We ran r2SCAN on Pb$_{2}$SnSeTe$_{2}$(11$\bar{2}$0) in P$\bar{3}$m1 (4.4 Å thick film) and found that its conduction band minimum below the vacuum level is 3.4 eV. When InCdScO$_{4}$(11$\bar{2}$0) in R3m (8.5 Å thick film) is calculated with PBE, the conduction band minimum below the vacuum level is 3.5 eV. When GaIn$_{2}$N$_{3}$(11$\bar{2}$0) in P3m1 (5.1 Å thick film) is calculated with PBE, the conduction band minimum below the vacuum level is 4.5 eV. We ran LDA on a freestanding sheet of Ge$_{2}$SSe and found that its conduction band minimum below the vacuum level is 3.6 eV. We ran PBE on hafnium zirconate(1 0 0) in I$\bar{4}$m2 (8.0 Å thick film) and found that its conduction band minimum below the vacuum level is 2.7 eV. When a freestanding sheet of orthorhombic germanium(II) sulfide in Pnma (3 layers thick) is calculated with LDA, the conduction band minimum below the vacuum level is 3.8 eV. Measurements on GeS (Pnma) find an electron affinity of 4.11 eV (photoemission ionisation energy minus band gap). We ran HSE06 on a slab cut parallel to the (001) plane of InSc$_{2}$N$_{3}$ (film thickness ~10 Å, {110}-oriented with respect to the parent cubic axes) and found that its conduction band minimum below the vacuum level is 2.6 eV. We ran PBEsol on a slab cut parallel to the (100) plane of silicon(IV) oxide (t ≈ 10 Å, outermost O atoms replaced with S) and found that its conduction band minimum below the vacuum level is 3.8 eV. We ran LDA on a freestanding sheet of SnSb$_{2}$S$_{2}$Te$_{2}$ in R3m (2 layers thick) (remark: doubtful) and found that its conduction band minimum below the vacuum level is 5.2 eV. We ran HSE03 on beta-thorium chloride(1 1 0) (9.0 Å thick film) and found that its conduction band minimum below the vacuum level is 3.9 eV. We ran PBEsol on the (110) surface of zinc-blende MgSe in F-43m (10.5 Å film) and found that its conduction band minimum below the vacuum level is 3.5 eV. When a freestanding sheet of MoWSe$_{2}$Te$_{2}$ in Pm (2 layers thick) is calculated with PBEsol (remark: doubtful), the conduction band minimum below the vacuum level is 3.8 eV. We ran RPBE+D3 on wurtzite gallium monophosphide(11$\bar{2}$0) in P6$_{3}$mc (3.8 Å thick film) and found that its conduction band minimum below the vacuum level is 3.7 eV. When GaP (F-43m) is measured, the electron affinity is 4 eV (300 K). We ran PBEsol on the (11-20) surface of ferroelectric LiTaO3 in R3c (5.1 Å film) and found that its conduction band minimum below the vacuum level is 2.5 eV. We ran PBE+D3 on the (11-20) surface of CuPt-ordered Ga2PAs in R3m (8.0 Å film) and found that its conduction band minimum below the vacuum level is 4.0 eV. We ran HSE06@PBE on rubidium fluoride(0 0 1) in Fm$\bar{3}$m (13.7 Å thick film) and found that its conduction band minimum below the vacuum level is 0.6 eV. We ran r2SCAN on a (010) film of InGaAlAs3 (about 10 Å thick ({100} on the underlying tetragonal axes)) and found that its conduction band minimum below the vacuum level is 4.2 eV. We ran rev-vdW-DF2 on a freestanding sheet of MoW$_{2}$S$_{6}$ in Cm (2 layers thick) (remark: doubtful) and found that its conduction band minimum below the vacuum level is 4.1 eV. We ran PBEsol on the (010) surface of monoclinic ZrO2 in P21/c (5.2 Å film) and found that its conduction band minimum below the vacuum level is 1.6 eV. When ZrO2 (phase not stated) is measured, the electron affinity is 2.5 eV. When a neutral Te vacancy (site 5 of 9) in a sheet of Bi5SbTe9 (30-atom cell) is calculated with LAK, the conduction band minimum below the vacuum level is 4.2 eV. We ran PBEsol+D3(BJ) on a freestanding sheet of CdI2-type stannic selenide (4 layers thick) and found that its conduction band minimum below the vacuum level is 5.3 eV. In experiments on SnSe2 (P-3m1), the electron affinity is 5.18 eV (n-type). When the (11-20) surface of wurtzite ZnSe in P63mc (6.0 Å film) is calculated with PBEsol, the conduction band minimum below the vacuum level is 3.6 eV. Experiment gives ZnSe (cubic, F-43m) an electron affinity of 4.09 eV. We ran r2SCAN+D3(BJ) on a freestanding sheet of germanium disulphide in P4$_{2}$/nmc (4 layers thick) and found that its conduction band minimum below the vacuum level is 4.3 eV. When the (0001) surface of β-Si3N4 in P63/m (4.4 Å film) is calculated with PBEsol, the conduction band minimum below the vacuum level is 4.6 eV. Measurements on Si3N4 (amorphous) find an electron affinity of 2.1 eV. When a freestanding sheet of TiZrHfSe$_{6}$ in R3 (1-layer slab) is calculated with PBE+D3(BJ), the conduction band minimum below the vacuum level is 5.2 eV. We ran LDA on a slab cut parallel to the (110) plane of silicon(IV) sulfide (t ≈ 10 Å, outermost S atoms replaced with Te) and found that its conduction band minimum below the vacuum level is 4.1 eV. When the (110) surface of AlSb in F-43m (10.9 Å film) is calculated with HSEsol, the conduction band minimum below the vacuum level is 4.3 eV. When it is measured, the electron affinity is 3.65 eV (single crystal, (110) face, photoelectric threshold minus gap). When a sheet of W2S3Se in Cm (2 layers) is calculated with r2SCAN+rVV10 (remark: doubtful), the conduction band minimum below the vacuum level is 4.5 eV. When Ge$_{2}$STe(0 1 0) in Cm (8.1 Å thick film) is calculated with HSE06@PBE, the conduction band minimum below the vacuum level is 3.8 eV. We ran PBE on the (010) surface of Nb2O5 in Pmmn (12.9 Å film) and found that its conduction band minimum below the vacuum level is 4.7 eV. Experiment gives Nb2O5 (phase not stated) an electron affinity of 4.25 eV. We ran PBE on a (110) film of BN (about 9 Å thick, with Al for the outermost B) and found that its conduction band minimum below the vacuum level is 2.6 eV. We ran revPBE on wurtzite cadmium monosulfide(10$\bar{1}$0) in P6$_{3}$mc (3.6 Å thick film) and found that its conduction band minimum below the vacuum level is 3.4 eV. Experimentally, CdS (P63mc) has an electron affinity of 4.5 eV (n-type).